| Crystal | Space group | Case | measured | Theory | Remark | Result |
|---|---|---|---|---|---|---|
| intermetallic BaMgAg₂In₂ | No. 164 | lead atom occupying an indium lattice site (Pb_In), 12.5% Pb | - | DFT (r2SCAN) | - | cell length a 4.773 Å; cell parameter along the c axis 8.123 Å; average distance from the impurity site to the 10 nearest atoms 3.224 Å; change in average atomic volume 0.342 % |
| cesium mercury selenide Cs₂Hg₃Se₄ | No. 12 | gold atom occupying a mercury lattice site (Au_Hg) (next to 4 Se), 1 in 12 | undoped Cs2Hg3Se4 (Ibam): optical gap 2.1 eV (at an unstated temperature) | PBEsol0 | doubtful | theoretical largest energy gap near the Fermi level 1.435 eV; theoretical energy gap between occupied and unoccupied states 1.435 eV |
| ordered Ta₀.₅Nb₀.₅W₂ | No. 2 | - | - | PET-OMAD-S (machine-learned potential) | - | S-wave velocity of the polycrystalline material 2.312 km s⁻¹; Debye temperature from elastic constants 304.9 K |
| Cu₂ZrSTe₂ | No. 12 | - | - | HSEsol | - | theoretical E_gap 0.90 eV |
| intermetallic CaNb₂Ir₂ | No. 139 | scandium atom occupying a niobium lattice site (Sc_Nb), 1 in 10 | - | MACE-MPA-0 (machine-learned potential) | - | energy of substitution -0.80 eV |
| Na₂S₂O₇ (sodium pyrosulfate) | No. 2 | neutral oxygen vacancy (V_O) (site 7 of 7), 44-atom cell, from the pure elements | - | BLYP | doubtful: it includes the strain energy of another functional's geometry | energy of formation 1.84 eV |
| wurtzite-derived Mg₂PN₃ | - | tin atom occupying a phosphorus lattice site (Sn_P), 1 in 12 | undoped Mg2PN3 (Cmc21): band gap 5.3 eV (powder, N K-edge X-ray emission and absorption spectroscopy) | hybrid DFT (HSE06) | doubtful: the cell isn't fully relaxed | theoretical largest energy gap near the Fermi level 4.681 eV; theoretical energy gap between occupied and unoccupied states 0.000 eV |
| orthorhombic palladium monosilicide | - | - | - | PBEsol+DMFT | - | largest lasting magnetic moment of any d shell in the paramagnetic regime 0.018 μ_B; largest instantaneous d-shell moment m_inst 0.779 μ_B; quasi-particle mass in units of the bare band mass 1.012 |
| Sc2GaSn3 | I41/amd | (001) surface, 15.1 Å film | - | DFT (LDA) | doubtful: it includes the strain energy of another functional's geometry | specific surface energy 1.10 J/m^2 |
| magnesium silver indium selenide Mg₂AgInSe₄ | No. 8 | - | - | BLYP | doubtful: the gap is so narrow that the bands may be inverted | reciprocal of the direction-averaged inverse hole effective mass 0.732 m_e |
| Ba2LaTaO6 | R-3 | Y substituting for Ta, 1 in 4 | - | DFT-PBEsol | - | theoretical largest energy gap near the Fermi level 3.362 eV; theoretical energy gap between occupied and unoccupied states 0.000 eV |
| Au4Cu | I4/mmm | Pt substituting for Au (next to 8 Au and 4 Cu), 1 in 20 | - | hybrid DFT (HSE06) | doubtful: it includes the strain energy of another functional's geometry | energy of substitution -0.22 eV |